r2SCAN+rVV10 predicts that ZrPdSe4 in P2/m (-2.4% uniaxial strain along [001]) has a theoretical band gap E_g of 0.00 eV. HSE06@PBE predicts that a sheet of In2GaSe2S (-1.5% uniaxial strain along a shortest lattice vector) has a theoretical band gap E_g of 2.41 eV. vdW-DF-cx predicts that tetragonal MoGeSi in I4mm, #107 has a theoretical band gap E_g of 0.00 eV. r2SCAN gives triclinic ordered Mg0.5Zn0.5S0.75Se0.25 in P1, #1 (Cm ordering, 50% unlike pairs) a theoretical band gap E_g of 2.70 eV. LDA predicts that trigonal ordered MoSe1.5Te0.5 in P3m1, #156 (-3% (0001) biaxial strain) has a theoretical band gap E_g of 0.58 eV. As measured, MoSe1.5Te0.5 (alloy, P63/mmc) has an optical gap of 1.42 eV (1 layer, photoluminescence peak). AM05 gives an atomically thin sheet of ordered SiAs0.5P0.5 (in-plane strain: +2%, biaxial) a theoretical band gap E_g of 1.61 eV. PBE predicts that TiO2 in P3221 (+1.6% biaxial strain in the (0001) plane) has a theoretical band gap E_g of 3.32 eV. When unstrained TiO2 (phase not stated) is measured, the band gap is 3.3 eV. PBEsol predicts that cubic Hf3MoC4 in Pm-3m, #221 has a theoretical band gap E_g of 0.00 eV. HSE06@PBE gives antifluorite Na2Te ([111] axis strained uniaxially by +1.6%) a theoretical band gap E_g of 2.67 eV. LDA gives rhombohedral ordered In0.75Ga0.25Se0.5S0.5 in R3m, #160 (-0.5% (0001) biaxial strain) a theoretical band gap E_g of 0.53 eV. PBE gives MnP-type FeP in Pnma, #62 (shear strain of +2.25% between the [010] and [001] directions) a theoretical band gap E_g of 0.00 eV. PBE0 predicts that WMoSe4 in P-6m2 (+3% biaxial strain in the (0001) plane) has a theoretical band gap E_g of 1.70 eV. In the lab, Mo0.5W0.5Se2 (monolayer, P63/mmc) shows an optical gap of 1.57 eV (monolayer, 300 K, photoluminescence). HSEsol predicts that a sheet of TiS2 (on the lattice of TiSe2) has a theoretical band gap E_g of 0.95 eV. PBE gives rhombohedral AlBN2 in R3m, #160 (-1% (0001) biaxial strain) a theoretical band gap E_g of 3.06 eV. PBE predicts that a sheet of SnHgSeTe (+1.5% biaxial strain in its plane) has a theoretical band gap E_g of 0.27 eV. HSE06 predicts that trigonal Ge2Sc2Te5 in P-3m1, #164 ((0001) biaxial strain, ε_∥ = +2%, ε_⊥ = 0) has a theoretical band gap E_g of 1.12 eV. LDA predicts that ScInSi2O7 in C2 (+3% uniaxial strain along [010], other dimensions held) has a theoretical band gap E_g of 3.36 eV. PBEsol gives cubic PdCd3 in Pm-3m, #221 ([001] axis strained uniaxially by +1.5%) a theoretical band gap E_g of 0.00 eV. PBE0@PBE gives rhombohedral ordered Mg0.5Zn0.5O in R-3m, #166 (+1.5% (0001) biaxial strain) a theoretical band gap E_g of 4.74 eV. Measurements on Mg0.5Zn0.5O (alloy, P63mc) find a band gap of 4.5 eV (film). HSEsol gives orthorhombic BaCu2SnSe4 in Ama2, #40 (-2% (001) biaxial strain) a theoretical band gap E_g of 1.35 eV. Measurements on unstrained BaCu2SnSe4 (orthorhombic, Ama2) find a band gap of 1.72 eV. GW (G0W0 from PBE) gives tetragonal LaTaO4 in P-4m2, #115 a theoretical band gap E_g of 3.11 eV. HSE06@PBE predicts that monoclinic ordered Ge1.5Si1.5N4 in Pm, #6 ([001] axis strained uniaxially by +0.5%) has a theoretical band gap E_g of 4.65 eV. PBE0 gives tetragonal ordered AlP0.25Sb0.25As0.5 in I-4, #82 (+1.6% (001) biaxial strain) a theoretical band gap E_g of 2.32 eV. HSE06 gives orthorhombic BaTiO3 a theoretical band gap E_g of 3.60 eV. Experimentally, BaTiO3 (P4mm) has a band gap of 3.3 eV (n-type). PBEsol gives hexagonal MgFBr in P63/mmc, #194 ([1-100] axis strained uniaxially by -1.2%) a theoretical band gap E_g of 3.85 eV. GW (G0W0 from PBE) gives trigonal ordered MoS0.5Se1.5 in P3m1, #156 (-0.75% (0001) biaxial strain) a theoretical band gap E_g of 0.99 eV. PW91 gives trigonal ordered W0.5Mo0.5SeTe in P3m1, #156 (+1% (0001) biaxial strain) a theoretical band gap E_g of 0.50 eV. PBE0@PBE predicts that orthorhombic ordered Cd0.5Mg0.25Zn0.25S0.5Se0.5 in Fmm2, #42 has a theoretical band gap E_g of 2.83 eV. RPBE gives monoclinic YInSc2Al2N6 in C2, #5 a theoretical band gap E_g of 1.58 eV. r2SCAN0 gives rhombohedral Mg2TiSiO6 in R3, #146 (P = 9 GPa) a theoretical band gap E_g of 6.32 eV. HSE06@PBE predicts that monoclinic ordered ZnS0.75Se0.25 in Pm, #6 has a theoretical band gap E_g of 2.99 eV. PBE predicts that Pd3PtGe2Si2 in Pm (-0.5% uniaxial strain along [100]) has a theoretical band gap E_g of 0.00 eV.